With r2SCAN meta-GGA, we obtain for PbMg15Te16 in #217 a mass density of 3.93 g/cm^3, an energy relative to competing phases of 24 meV atom⁻¹ and an energy of cohesion of 3.03 eV per atom.
Calculations on Pd3Au8In in #156 with r2SCAN meta-GGA yield a mass density of 16.29 g/cm^3, an energy relative to competing phases of 51 meV atom⁻¹, an energy of cohesion of 3.62 eV per atom and a density of states at the Fermi level of 0.27 per eV per atom.
Measurements on PtSn (P63/mmc) find a formation enthalpy of -117 kJ/mol, or -0.607 eV per atom (give or take 0.022, at 298 K, by direct calorimetry). With r2SCAN meta-GGA, we obtain for NiAs-type PtSn (non-spin-polarized) a formation energy of -0.61 eV per atom.
Calculations on ZnGa2GeN4 in I-42m with r2SCAN meta-GGA yield a compression modulus of 192 GPa.
Calculations on V36Au12C25 (0001) in #157 with r2SCAN meta-GGA yield a r²SCAN adsorption energy E_ads of molecularly adsorbed H2O of -0.25 eV.
Calculations on Bi20Se3 in P-3m1 with r2SCAN+D4 yield a formation energy of -0.09 eV per atom.
With r2SCAN+rVV10, we obtain for SrGeTe2 in R-3m a mass density of 5.42 g/cm^3, an energy relative to competing phases of 125 meV atom⁻¹ and an energy of cohesion of 3.68 eV per atom.
Calculations on Zn15SnGe8Si8As32 in #81 with r2SCANh yield a mass density of 5.01 g/cm^3 and an energy relative to competing phases of 38 meV atom⁻¹.